Crystal & Space group & Case & Method & Remark & Result & experimental value \\
\hline
trigonal Cd1 Mg1 O3 Zn1 & No. 156 & at 5 GPa & PBEsol+D3 & - & volume 13 Å³ per atom & - \\
tetragonal Ag3 Y2 & No. 139 & - & PBEsol & - & volume 22 Å³ per atom & - \\
TaMo4VC3 & P3m1 & - & PET-OMat-S (machine-learned potential) & without LO-TO splitting & ω_max(Γ) 648 1/cm & - \\
monoclinic Al2 In1 N5 Sc2 & No. 12 & -1% biaxial strain in the (001) plane & r2SCAN & - & longest N–neighbour distance in the first coordination sphere 2.383 Å; lattice strain perpendicular to the (001) planes 0.667 % & - \\
RbLiCl2 & P4/nmm & - & r2SCAN+D3(BJ) & without LO-TO splitting & ω_max(Γ) 408 1/cm & - \\
Nb2WSi6 & C222 & - & HSE06 & - & lowest ω_opt(Γ) (< 0 if imaginary) 156.8 1/cm & - \\
tetragonal Au2 La1 Rh1 & No. 139 & - & mBEEF & - & DOS near EF (about ±0.2 eV) 0.198 states/eV per atom; mean Fermi velocity ⟨vF⟩ 6.464 10⁵ m/s & - \\
tetragonal Au1 In1 Pd2 & No. 123 & - & r2SCAN & - & crystallographic density Dx 13.11 g cm⁻³; mean NN distance 2.836 Å; unit cell dimension a 4.139 Å; unit cell dimension c 3.879 Å; average of the 12 shortest interatomic distances from the Pd site 2.866 Å & - \\
monoclinic Ag1 Se2 Y1 & No. 10 & on the lattice of YAgS2 & PBEsol & - & theoretical energy gap 0.7 eV & - \\
HgO & P3221 & +1.6% uniaxial strain along [0001] & HSE06+D3 & - & strain-induced change in total energy 0.623 meV/atom; stress along the uniaxial loading direction (positive for tension) 0.855 GPa & - \\
monoclinic C2 Mo2 Nb1 Ti1 & No. 6 & - & r2SCAN & - & average of the 3 shortest interatomic distances from the Mo site 2.106 Å & - \\
zinc-blende CdS & F-43m & - & PBEsol+D4 & - & volume 24 Å³ per atom & volume 24.81 Å³/atom (diffraction) \\